Calculated properties

Within LDA, WMo3N4 [Imm2] (-2.4% uniaxial strain along [001]) is found to have a volume of 9.7 Å³ per atom.
When unstrained Ni (Fm-3m) is measured, the volume is 10.94 Å³/atom (diffraction). Within EAM (force field), Ni (+0.8% axial strain in the [001] direction) is found to have a volume of 10.9 Å³ per atom.
Ge3C2 [Imm2] (at 4 gigapascals) was studied in rev-vdW-DF2, where its volume equals 13.6 Å³ per atom.
As measured, unstrained InP (F-43m) has a volume of 25.27 Å³/atom (diffraction). Within GFN1-xTB (tight binding), InP (-1% axial strain in the [110] direction) is found to have a volume of 26.6 Å³ per atom.
Within PET-OMat-S (machine-learned potential), In2GaScN4 [Cm] is found to have a volume of 14.6 Å³ per atom.
Experimentally, Si (Fd-3m) has a volume of 20.02 Å³/atom (300 K, diffraction). Within PBEsol, Si-XII is found to have a volume of 17.8 Å³ per atom.
Within PBEsol, CdNa [Pmmn] is found to have a volume of 24.1 Å³ per atom.
AgKTe [P4/nmm] (+1.5% axial strain in the [100] direction) was studied in PBEsol, where its volume equals 29.5 Å³ per atom.
SiGe7 [Amm2] was studied in PET-MAD-S 1.6 (machine-learned potential), where its volume equals 22.5 Å³ per atom.
Al3GaAs4 [Cc] was studied in SevenNet-l3i5 (machine-learned potential), where its volume equals 23.7 Å³ per atom.
Experimentally, BiNaO3 (R-3) at ambient pressure has a volume of 14.30 Å³/atom (diffraction). ilmenite BiNaO3 (at 3 gigapascals) was studied in PET-MAD-S 1.6 (machine-learned potential), where its volume equals 13.7 Å³ per atom.
SnGeO2 [P4/nmm] was studied in r2SCAN+rVV10, where its volume equals 15.4 Å³ per atom.